Crystal, Space group, Case, Method, Result, lab value
H2CdO2, P-3m1, -1% uniaxial strain along [0001], LDA, computed band-gap energy 1.44 eV, "H2CdO2 (P-3m1): band gap = 4.45 eV (nanostructure, 40 nm, optical absorption)"
FeTaO4, F222, +1.6% uniaxial strain along [100], PET-OMat-S (machine-learned potential), energy difference ΔE with respect to the unstrained lattice 2.461 meV atom⁻¹; uniaxial normal stress (compression negative) 4.031 GPa, -
orthorhombic HfN6Ta3Ti2, Pmm2, +0.75% [001] uniaxial strain, GGA-PBE, mean atomic volume 10.6 Å³/atom, -
tetragonal CoKO2, I-42d, -, GGA-PBE, a-axis lattice constant 5.761 angstrom; c lattice constant 7.294 angstrom; mass density 3.567 g/cc; average nearest-neighbor distance 2.073 angstrom, "CoKO2 (tetragonal, P4/nmm): density = 3.65 g/cm³ (powder, directly measured, not X-ray density)"
rhombohedral C3Mo2Ti2, R3m, ε_biax = -1% in the (0001) plane, PET-OMat-S (machine-learned potential), mean atomic volume 11.3 Å³/atom, -
tetragonal rutile tin dioxide, -, "input structure in space group 58, Pnnm", PET-MAD-S 1.6 (machine-learned potential), mean atomic volume 12.1 Å³/atom, volume = 11.92 Å³/atom (diffraction)
trigonal lanthanum silver oxysulfide, P3m1, -, HSE, computed minimum vertical band gap 1.070 eV, -
rhombohedral HfN5NbTi3, R3m, "+1% (0001) biaxial strain, out-of-plane dimension fixed", LDA, density of states within about 0.2 eV of the Fermi energy 0.420 states/eV per atom, -
hexagonal MoNbS2Se2, P-6m2, -, rev-vdW-DF2, a-axis lattice constant 3.314 angstrom; c lattice constant 12.49 angstrom; mass density 5.745 g/cc; average nearest-neighbor distance 2.508 angstrom; minimum first-shell distance around Nb 2.475 angstrom; longest Nb bond length in the first coordination shell 2.475 angstrom, -
HgZnTe2, P-4m2, -4.5% uniaxial strain along [001], GGA-PBE, a-axis lattice constant 4.593 angstrom; c lattice constant 6.143 angstrom; mass density 6.677 g/cc; average nearest-neighbor distance 2.726 angstrom; minimum first-shell distance around Te 2.688 angstrom; longest Te bond length in the first coordination shell 2.843 angstrom, -
cubic tin disulfide, Fd-3m, ε_biax = +0.75% in the (001) plane, GGA-PBE, mean atomic volume 24.6 Å³/atom, -
LiSb3O8, P21/c, at 3 GPa, PET-OMat-S (machine-learned potential), mean atomic volume 11.5 Å³/atom, LiSb3O8 (P21/c) at ambient pressure: volume = 11.20 Å³/atom (diffraction)